Simulation summary

## FePS3, sheet
vdW-DF2 results
largest local spin magnetic moment μ_spin: 3.429 μB

## VNbO4 [Pmma]
PBEsol+U results
largest local spin magnetic moment μ_spin: 1.719 μB

## Y3TiO6 [R3]
PBEsol results
largest local spin magnetic moment μ_spin: 0.740 μB

## TiVO4(100) [Cmmm], 6.4 Å thick film
LDA results
remark: doubtful: differences from other cells or methods may come from unequal k-meshes, smearings or other settings
largest local spin magnetic moment μ_spin: 0.603 μB

## rhombohedral chromium tribromide
HSE06 results
largest local spin magnetic moment μ_spin: 3.111 μB
observed: ordered moment = 2.74 μB (for Cr, extrapolated to 0 K, by neutron diffraction, on a powder)

## HfZrSnSe6 [P3m1], As substituting for Se (site 1 of 6), 1 in 24
HSE06 results
largest local spin magnetic moment μ_spin: 0.244 μB

## A-type gadolinia(0001), 11.5 Å thick film
r²SCAN results
largest local spin magnetic moment μ_spin: 6.750 μB

## praseodymium(III) oxide (Pr2O3) [P-3m1], (0001) surface, 5.9 Å thick film
HSE06 results
largest local spin magnetic moment μ_spin: 1.899 μB